formula  symmetry  case  theory  remark  volume [Å³/atom]  experimental value
Ag2AlInS2Te2  C2  -  DFT-PBEsol  -  26  -
RuO4  C2/c  +1% biaxial strain in the (001) plane  HSE06+D3  -  17  -
Na2ScBiSe2S2  P2/m  (001) biaxial strain, ε = +1%  SevenNet-0+D3(BJ) (machine-learned potential)  -  23  -
ordered Cd0.375Mg0.625Te  R3m  -  PET-MAD-S 1.6 (machine-learned potential)  -  34  -
Nb2MoReSe8  P3m1  (0001) biaxial strain, ε = -1%  SCAN+rVV10  -  21  -
MoTlOF2  Imma  C2/m-ordered  PET-OMat-S (machine-learned potential)  doubtful: it relaxed to a cell whose proportions differ from the given one's by over 8%  16  -
PbZn4S2Te3  Cm  -  PET-OMAD-S (machine-learned potential)  -  26  -
B1 YSe  -  -0.8% uniaxial strain parallel to [001]  DFT-HSE06  -  23  unstrained YSe (Fm-3m): volume 23.19 Å³/atom (diffraction)
Nb12O29  C2/m  +1.6% biaxial strain in the (100) plane  DFT-PBEsol  -  14  unstrained Nb12O29 (C2/m): volume 13.96 Å³/atom (diffraction)
kesterite-type Cu2ZnSnSe4  -  -  DFT-PBEsol  -  23  Cu2ZnSnSe4 (I-42m): volume 22.93 Å³/atom (diffraction)
La2GeCl2  R-3m  (0001) biaxial strain, ε = +0.8%  r²SCAN+D3(BJ)  -  31  -
hcp Mo  -  -  PBEsol+SOC  -  16  Mo (Im-3m): volume 15.59 Å³/atom (diffraction)
CaO2  Pna2_1  -  DFT-HSE06  -  13  -
GaAl4N2P3  R3m  (10-10) biaxial strain, ε = -0.8%  PET-MAD-S 1.6 (machine-learned potential)  -  16  -
HfIn2F8  C2/m  -  DFT-r2SCAN  -  17  -
C5H10N10O2  P-1  -  rVV10  doubtful: the cell isn't fully relaxed  10  volume 10.41 Å³/atom (100 K, diffraction)
FeCo2Ni9  P4/mmm  at 4 GPa  DFT-HSE06  -  11  -
ordered Hf0.25Ti0.75O2  Cm  (100) biaxial strain, ε = -1%  DFT-PBEsol  -  12  -
Li4Zn3  I4/mmm  -  PET-OMAD-S (machine-learned potential)  -  15  -
A15 Mo3Si  -  -4.5% uniaxial strain parallel to [001]  DFT-r2SCAN  -  14  unstrained Mo3Si (Pm-3n): volume 14.61 Å³/atom (diffraction)
Ta2WGe2  P4/mbm  -  r²SCAN+SOC  -  16  -
CsRbNbCl4Br2  I-4m2  -3% uniaxial strain parallel to [001]  SevenNet-l3i5 (machine-learned potential)  -  34  -
Rb2CdSnTe4  I-42m  -  DFT-r2SCAN  -  37  -
In5AlP5As  P3m1  -  GFN1-xTB (tight binding)  -  26  -
BaY2O2  I4/mmm  -  DFT-PBEsol  -  28  -
BSe  F-43m  -  r²SCAN+rVV10  -  15  -
SrMgZnSb2  Cmc2_1  -  DFT-PBEsol  -  26  -
Ga2BPAs2  Imm2  (001) biaxial strain, ε = +2%  DFT-r2SCAN  -  19  -
CrS  P6_3/mmc  -  MACE-MPA-0 (machine-learned potential)  not the ground state  14  volume 14.81 Å³/atom (diffraction)
Co3Al4  I4/mmm  -  SevenNet-0 (machine-learned potential)  -  13  -
ZnTe  P-3m1  -  DFT (LDA)  -  25  ZnTe (F-43m): volume 28.22 Å³/atom (diffraction)
orthorhombic BeSiN2  Pna21  -0.5% biaxial strain in the (010) plane  DFT-PBEsol  -  8  unstrained BeSiN2 (Pna21): volume 8.36 Å³/atom (diffraction)